DFT results

crystal, symmetry, system, functional, remark, result, expt.
NbAs, "I41md, No. 109", -, MACE-MPA-0 (machine-learned potential), -, isotropic shear modulus μ (Hill approximation) 96.13 GPa; polycrystalline Young's modulus (Hill) 244.1 GPa; elastic stiffness constant C11 323.8 GPa; elastic stiffness constant C12 144.8 GPa; elastic stiffness constant C13 115.6 GPa; elastic stiffness constant C33 225.5 GPa, -
TaRuS4, "P21/c, No. 14", -, DFT-PBEsol, -, average volume per atom 16.3 Å³ per atom, -
rock-salt SnTe, -, -, PW91, -, isotropic shear modulus μ (Hill approximation) 27.66 GPa; polycrystalline Young's modulus (Hill) 67.87 GPa; elastic stiffness constant C11 116.8 GPa; elastic stiffness constant C12 3.71 GPa; elastic stiffness constant C44 16.38 GPa; isotropic Poisson ratio (VRH) 0.227, "shear modulus = 20.8 GPa (isotropic average of measured elastic constants), Young's modulus = 51.2 GPa (ultrasonic pulse echo), C11 = 109.3 GPa (cubic, 293 K), C12 = 7.5 GPa (298 K), C44 = 9.7 GPa (rock salt, 293 K), Poisson's ratio = 0.267 (isotropic average of measured elastic constants)"
RbPb2PBr2, "P-6m2, No. 187", "+2% (0001) biaxial strain, out-of-plane dimension fixed", HSE06@PBE, -, "calculated direct gap Eg,dir 0.484 eV", -
AlBNSb, "Pmm2, No. 25", -, rev-vdW-DF2, -, E_f 0.02 eV per atom, -
In3GaN4, P-43m, -, DFT-PBE, -, calculated density 6.538 g/cm^3; average nearest-neighbor distance 2.068 Å; length of lattice vector a 4.925 Å; mean bond length between the N site and its 4 nearest neighbours 2.135 Å, -
HfWS5, "I4mm, No. 107", 3 GPa, WC, -, average volume per atom 32.0 Å³ per atom, -
BaPb2Sn3O9, "P4/mmm, No. 123", "ε_[110] = +3%, uniaxial", DFT-PBEsol, -, average transverse strain -0.749 %, -
Pb2TiSnO6, "Pmm2, No. 25", -, DFT-PBE, -, directionally averaged hole effective mass (harmonic mean) 0.571 mₑ, -
Hf6CoBi2, "P-62m, No. 189", +3% isotropic strain within the (0001) plane, DFT-PBE, -, average volume per atom 22.2 Å³ per atom, -
B20 MnSi, "P213, No. 198", -, DFT-PBEsol, -, magnetization M 0.45 μB/atom, saturation moment per atom = 0.2 μB (below Curie temperature)
SnCdO2, "P4/nmm, No. 129", constrained to the SnGeO2 lattice, rev-vdW-DF2, doubtful, density of states N(E) averaged over approximately EF ± 0.2 eV 0.138 states/eV per atom, -